We ran DFT-PBEsol on a neutral P vacancy (next to 1 Al, 2 Ga and 1 In) in In2Ga2AlP5 (Cm) (30-atom cell, from the pure elements) and found that its formation energy is 3.22 eV.

When the (11-20) GaAl4As3Sb2 surface (R3m, No. 160) (thickness t = 6.3 Å) is calculated with DFT (LDA), the ionization potential is 5.19 eV.

When CoNi6 (C2/m, No. 12) is calculated with PET-OMat-S (machine-learned potential), the bulk modulus is 200 GPa.

We ran DFT-PBE on the (10-10) surface of W2MoN3 (P-62m) (8.6 Å film) (remark: doubtful) and found that its density of states within about 0.2 eV of the Fermi level is 0.609 states/eV per atom.

We ran DFT-PBEsol on the Co_Pt defect in PtNiSi2 (P4mm, No. 99) (1 out of 8) and found that its substitution energy is -0.20 eV.

We ran SevenNet-0 (machine-learned potential) on the Sc_Ti defect in B27-TiB (1 out of 16) and found that its substitution energy is 0.88 eV.

When the neutral V_Ge defect in ordered Sn0.125Si0.375Ge0.5 (P-43m, No. 215) (32-atom cell, chemical potentials of the pure elements) is calculated with BLYP, the formation energy is 1.92 eV.

When the In_Sn defect (site 1 of 2) in Sn2Si3C2Ge3 (P1, No. 1) (1 out of 6) is calculated with SevenNet-l3i5 (machine-learned potential) (remark: doubtful: it relaxed to a cell whose proportions differ from the given one's by over 8%), the substitution energy is -0.07 eV.

When Sr2PdAu3Ge4 (C222, No. 21) is calculated with PET-MAD-S 1.6 (machine-learned potential), the bulk modulus is 71 GPa.

We ran DFT-PBEsol on Sb substituting for Sn in Sn2GeSiO8 (Cmmm) (1 in 4) and found that its computed widest gap near the Fermi level is 0.755 eV and its computed gap between filled and empty levels is 0.000 eV.

Experimentally, NiAl (Pm-3m) has a volume of 11.96 Å³/atom (diffraction). When B2 NiAl (Pm-3m) is calculated with EAM (force field), the volume is 11.4 Å³/atom.

When the neutral V_Au defect in Cu5AuSn2 (Amm2, No. 38) (32-atom cell, chemical potentials of the pure elements) is calculated with PET-OMAD-S (machine-learned potential), the formation energy is 0.43 eV.

When the neutral W_Mo defect (site 2 of 3) in WMo3S6Se2 (P3m1, No. 156) (36-atom cell, chemical potentials of the pure elements) is calculated with PBE+D3(BJ), the formation energy is 0.16 eV.

When SnSi5C6 (P3m1) is calculated with DFT-PBEsol, the lattice constant a is 3.158 Å and the lattice constant c is 15.59 Å.

We ran DFT (LDA) on a nanosheet of Bi3SbTe6 (Cm, No. 8) (1-layer slab) and found that its ionization potential is 5.42 eV.

We ran r2SCAN+rVV10 on Mo2WO9 (Cmmm, No. 65) and found that its volume is 14.8 Å³/atom.